Calculated properties

PBEsol predicts that LiZnPO$_{4}$ [I$\bar{4}$] (uniaxial strain ∥ [001]: +2%) has a theoretical band gap E$_{g}$ of 4.19 eV.
HSE06@PBE predicts that Li6ZnO4 [P42/nmc] (+1% biaxial strain in the (001) plane) has a theoretical band gap E$_{g}$ of 5.21 eV.
HSE06 gives Hf2ZrTiO8 [P-42m] a theoretical band gap E$_{g}$ of 5.14 eV.
PBE+D3(BJ) gives Cd3Ga2SnO8 [Cm] (+2% biaxial strain in the (100) plane) a theoretical band gap E$_{g}$ of 0.35 eV.
GW (G₀W₀@PBE) gives ordered InSe$_{0.5}$S$_{0.5}$ [P$\bar{6}$m2] a theoretical band gap E$_{g}$ of 1.10 eV.
WC gives KSrCO$_{3}$F [P$\bar{6}$m2] a theoretical band gap E$_{g}$ of 4.21 eV. As measured, KSrCO3F (P-6m2) has an optical gap of 6.36 eV (single crystal, UV transmission cut-off wavelength).
PBE+D3(BJ) predicts that ordered AlSe$_{0.5}$S$_{0.5}$ [P$\bar{6}$m2] (under 4 GPa) has a theoretical band gap E$_{g}$ of 0.93 eV.
PBEsol gives TlGaTe2 [I4/mcm] (remark: doubtful: the gap is so narrow that the bands may be crossed or inverted) a theoretical band gap E$_{g}$ of 0.11 eV. In experiments on it, the band gap is 0.84 eV (thermal gap from electrical transport).